Calculated properties

formula & space group & case & experiment & method & remark & result \\
\hline
SrMg$_{2}$Zr$_{2}$O$_{7}$ & Imm2, #44 & fixed SrMg$_{2}$Ti$_{2}$O$_{7}$ cell & - & AK13 & - & mean clamped-ion dielectric constant 3.871; static refractive index n(0) averaged over directions 1.967 \\
BaSrAg$_{2}$S$_{2}$Se & Cm, #8 & - & - & GGA-PBEsol & doubtful & mean clamped-ion dielectric constant 7.413; static refractive index n(0) averaged over directions 2.723 \\
Ba$_{4}$Si$_{2}$SeS$_{7}$ & P1, #1 & - & - & GGA-PBEsol & - & mean clamped-ion dielectric constant 5.216; static refractive index n(0) averaged over directions 2.284 \\
Ba$_{2}$SrNb$_{2}$O$_{8}$ & R$\bar{3}$m, #166 & - & - & r2SCAN+D3(BJ) & - & mean clamped-ion dielectric constant 3.521; static refractive index n(0) averaged over directions 1.876; refractive index difference n$_{e}$ − n$_{o}$ 0.046 \\
lithium tetrathioantimonate & P$\bar{4}$3m, #215 & +1% isotropic strain within the (001) plane & - & DFT-LDA & doubtful & mean clamped-ion dielectric constant 4.613; static refractive index n(0) averaged over directions 2.148 \\
BaZrN$_{2}$ & P4/nmm, #129 & at 8 gigapascals & - & BLYP & doubtful & mean clamped-ion dielectric constant 7.425; static refractive index n(0) averaged over directions 2.725 \\
BeZn2STeSe & C2 & - & - & r2SCAN+D3(BJ) & - & mean clamped-ion dielectric constant 6.413; static refractive index n(0) averaged over directions 2.532 \\
SrCd3S4 & P4/mmm & - & - & AK13 & - & mean clamped-ion dielectric constant 6.046; static refractive index n(0) averaged over directions 2.459 \\
SrCaPd$_{2}$O$_{6}$ & Amm2, #38 & - & - & GGA-PBEsol & doubtful & mean clamped-ion dielectric constant 9.502; static refractive index n(0) averaged over directions 3.083 \\
MgAsSe$_{2}$Br & C2/m, #12 & - & - & GGA-PBEsol & doubtful & mean clamped-ion dielectric constant 9.151; directionally averaged lattice thermal conductivity κ$_{L}$ at 300 K 1.626 W/mK; isotopically pure lattice thermal conductivity κ$_{pure}$ at 300 K, averaged over x, y and z 1.639 W/mK; static refractive index n(0) averaged over directions 3.025 \\
SnPbO$_{3}$ & R3, #146 & - & - & DFT-LDA & - & mean clamped-ion dielectric constant 5.256; static refractive index n(0) averaged over directions 2.293 \\
AlInSi$_{2}$O$_{7}$ & C2, #5 & - & - & AM05 & - & mean clamped-ion dielectric constant 3.310; static refractive index n(0) averaged over directions 1.819 \\
In$_{3}$AlO$_{6}$ & R$\bar{3}$, #148 & - & - & GGA-PBEsol & - & mean clamped-ion dielectric constant 4.459; static refractive index n(0) averaged over directions 2.112 \\
MgZnBe$_{2}$Se$_{4}$ & I$\bar{4}$, #82 & - & - & r2SCAN+D3(BJ)-ATM & - & mean clamped-ion dielectric constant 5.466; static refractive index n(0) averaged over directions 2.338; refractive index difference n$_{e}$ − n$_{o}$ -0.031 \\
Ba$_{3}$TaNbO$_{8}$ & R3m, #160 & - & - & GGA-PBEsol & - & mean clamped-ion dielectric constant 3.833; static refractive index n(0) averaged over directions 1.958 \\
TlLiZn$_{3}$O$_{4}$ & Cm, #8 & - & - & r2SCAN+D4 & - & mean clamped-ion dielectric constant 5.130; static refractive index n(0) averaged over directions 2.265 \\
AuBiO$_{4}$ & I$\bar{4}$, #82 & - & - & HLE16 & doubtful & mean clamped-ion dielectric constant 7.164; static refractive index n(0) averaged over directions 2.677 \\
Cu2Al2S3Te & C2 & +1.5% biaxial strain in the (100) plane & - & GGA-PBEsol & doubtful & mean clamped-ion dielectric constant 7.934; static refractive index n(0) averaged over directions 2.817 \\
MgCd$_{4}$Te$_{3}$S$_{2}$ & Cm, #8 & - & - & GGA-PBEsol & doubtful & mean clamped-ion dielectric constant 7.385; static refractive index n(0) averaged over directions 2.717 \\
Ga$_{2}$SiSe & I$\bar{4}$2d, #122 & - & - & GAM & doubtful & mean clamped-ion dielectric constant 11.42; static refractive index n(0) averaged over directions 3.380 \\
BeZn3S4 & P-43m & - & - & GGA-PBEsol & - & mean clamped-ion dielectric constant 5.888; directionally averaged lattice thermal conductivity κ$_{L}$ at 300 K 19.37 W/mK; isotopically pure lattice thermal conductivity κ$_{pure}$ at 300 K, averaged over x, y and z 20.87 W/mK; static refractive index n(0) averaged over directions 2.426; refractive index difference n$_{e}$ − n$_{o}$ 0.000 \\
Mg$_{2}$Zn$_{3}$O$_{5}$ & R3m, #160 & - & - & r2SCAN+D3(BJ) & - & mean clamped-ion dielectric constant 3.636; static refractive index n(0) averaged over directions 1.907 \\
Mg$_{2}$CdTeSe$_{2}$ & P2$_{1}$, #4 & - & - & GGA-PBEsol & - & mean clamped-ion dielectric constant 5.822; static refractive index n(0) averaged over directions 2.413 \\
Hf$_{2}$SnGeO$_{8}$ & I$\bar{4}$m2, #119 & - & - & DFT-LDA & - & mean clamped-ion dielectric constant 4.498; static refractive index n(0) averaged over directions 2.121; refractive index difference n$_{e}$ − n$_{o}$ 0.149 \\
CsYHgBr6 & P312 & at 1 GPa & - & r2SCAN meta-GGA & - & mean clamped-ion dielectric constant 3.294; static refractive index n(0) averaged over directions 1.815; refractive index difference n$_{e}$ − n$_{o}$ -0.126 \\
CsVN$_{2}$ & Fd$\bar{3}$m, #227 & - & - & GGA-PBEsol & doubtful: two programs disagree under PBEsol & mean clamped-ion dielectric constant 15.82; static refractive index n(0) averaged over directions 3.978 \\
In$_{4}$S$_{4}$TeSe & Imm2, #44 & +3% shear deformation between [010] and [001] & - & r2SCAN+D3(BJ) & - & mean clamped-ion dielectric constant 4.971; static refractive index n(0) averaged over directions 2.230 \\
Na2TiTeO6 & R3 & - & - & r2SCAN meta-GGA & - & mean clamped-ion dielectric constant 3.579; static refractive index n(0) averaged over directions 1.892; refractive index difference n$_{e}$ − n$_{o}$ -0.353 \\
TiP$_{2}$O$_{6}$F$_{2}$ & P$\bar{3}$, #147 & - & - & r2SCAN meta-GGA & - & mean clamped-ion dielectric constant 3.008; static refractive index n(0) averaged over directions 1.734; refractive index difference n$_{e}$ − n$_{o}$ -0.239 \\
Pb$_{4}$HgS$_{2}$Se$_{3}$ & R3m, #160 & - & - & GGA-PBEsol & doubtful & mean clamped-ion dielectric constant 8.938; static refractive index n(0) averaged over directions 2.990 \\
zinc-blende beryllium selenide & - & - & electronic permittivity 6.1 & SOGGA11 & - & mean clamped-ion dielectric constant 6.168; static refractive index n(0) averaged over directions 2.483; refractive index difference n$_{e}$ − n$_{o}$ 0.000 \\
Mg2Zn3CdSe2Te4 & C2 & - & - & r2SCAN meta-GGA & - & mean clamped-ion dielectric constant 6.417; static refractive index n(0) averaged over directions 2.533 \\